Calculated properties

Formula	Symmetry	System	Method	Remark	net spin moment [Bohr magnetons per atom]	experimental value
intermetallic MnFe2Pt4Ni5	No. 25	+1% isotropic strain within the (100) plane	DFT (LDA)	-	1.13	-
lanthanum iron silicide LaFe3Si2	No. 191	-	WC	not the ground state	0.56	-
chromium silicide CrSi2	No. 225	-	WC	-	0.76	-
manganese platinum antimonide MnPtSb	No. 215	-	WC	-	1.30	MnPtSb (F-43m): saturation moment per atom 1.38 μB
vanadium chloride VCl2	No. 12	-1% isotropic strain within the (001) plane	DFT (LDA)	-	0.00	-
barium strontium ruthenium oxide BaSr2Ru3O9	No. 65	-4.5% isotropic strain within the (100) plane	DFT-PBE	doubtful	0.22	-
barium titanium oxide Ba3Ti3O8	No. 12	-	DFT-r2SCAN	-	0.07	-
zirconium iron arsenide ZrFeAs	No. 62	-	DFT-PBE	-	0.00	-
Fe2PtCo	Pmmm	-	DFT-PBEsol	-	1.81	-
titanium molybdenum rhenium sulfide TiMo2ReS8	No. 156	using the ZrMo2ReS8 cell parameters	DFT-r2SCAN	-	0.06	-
manganese gallium aluminum oxide Mn2GaAlO5	No. 194	-	DFT-r2SCAN	-	0.00	-
scandium nickel antimonide ScNi4Sb2	No. 136	-	DFT-PBE	-	0.00	-
bismuth iron oxide BiFeO3	No. 160	-	DFT-HSE06	-	0.00	BiFeO3 (perovskite): saturation moment per atom 0.01 μB (in a saturating field, 5 K, weak ferromagnetism of canted antiferromagnet, epitaxial film, SQUID magnetometry)
cesium nickel fluoride Cs3NiF5	No. 127	-	PBE+U	-	0.22	-
intermetallic MnFeCo2Ni4	No. 25	uniaxial ε_[100] = +2%, ε⊥ = 0	DFT-PBEsol	-	1.44	-
magnesium manganese selenide MgMnSe2	No. 164	-	PBE+U	not the ground state	1.25	-